DFT results

With HSE06, we obtain for Tl3F5 [Pnma, orthorhombic] a calculated smallest direct band-gap energy E_g,dir of 3.11 eV and a calculated energy gap including spin-orbit interaction of 3.06 eV. Calculations on ErZnAsO [P4/nmm] with HSE06 (remark: 4f levels left out) yield a calculated smallest direct band-gap energy E_g,dir of 1.76 eV and a calculated energy gap including spin-orbit interaction of 1.64 eV. With r2SCAN+rVV10, we obtain for CaInO2Cl [C2/m] a calculated smallest direct band-gap energy E_g,dir of 3.69 eV. With HSE06, we obtain for LiRhO2 [Fd-3m] a calculated smallest direct band-gap energy E_g,dir of 3.39 eV and a calculated energy gap including spin-orbit interaction of 3.40 eV. Calculations on MgMo2O4 [Pnma] with r2SCAN+U yield a calculated smallest direct band-gap energy E_g,dir of 3.13 eV. With r2SCANh, we obtain for CdIn2GeN4 [I-42m, tetragonal] a calculated smallest direct band-gap energy E_g,dir of 1.08 eV, a calculated energy gap including spin-orbit interaction of 1.08 eV and a crystallographic density D_x of 6.89 g cm⁻³. Calculations on GeSe2 [P42/nmc, tetragonal] with HSE06+D3 yield a calculated smallest direct band-gap energy E_g,dir of 1.25 eV, a calculated energy gap including spin-orbit interaction of 1.12 eV, a crystallographic density D_x of 5.21 g cm⁻³ and a formation energy with respect to competing phases of 20 meV per atom. Experimentally, GeSe2 (P21/c) has a band gap of 2.5 eV (crystalline). Experimentally, GeSe2 (amorphous) has an optical gap of 2.18 eV (298 K, Tauc gap). Experimentally, GeSe2 (orthorhombic) has a density of 4.345 g/cm³. Calculations on CsTlF4 [Pbcm, orthorhombic] with HSE06 yield a calculated smallest direct band-gap energy E_g,dir of 4.68 eV. With r2SCAN+rVV10, we obtain for ZnHfN2 [P3m1, trigonal] a calculated smallest direct band-gap energy E_g,dir of 2.99 eV. With HSEsol, we obtain for InNbO3 [R-3, rhombohedral] a calculated smallest direct band-gap energy E_g,dir of 1.97 eV, a calculated energy gap including spin-orbit interaction of 1.42 eV, a crystallographic density D_x of 4.94 g cm⁻³ and a formation energy with respect to competing phases of 82 meV per atom. With HSE06, we obtain for LiGaO2 [Pna21] a calculated smallest direct band-gap energy E_g,dir of 5.12 eV and a calculated energy gap including spin-orbit interaction of 5.12 eV. In experiments on it, the band gap is 5.2 eV. With HSE06, we obtain for orthorhombic MgGeN2 [Pna21] a calculated smallest direct band-gap energy E_g,dir of 4.18 eV. In experiments on MgGeN2 (Pna21), the band gap is 4.28 eV (film, optical transmittance).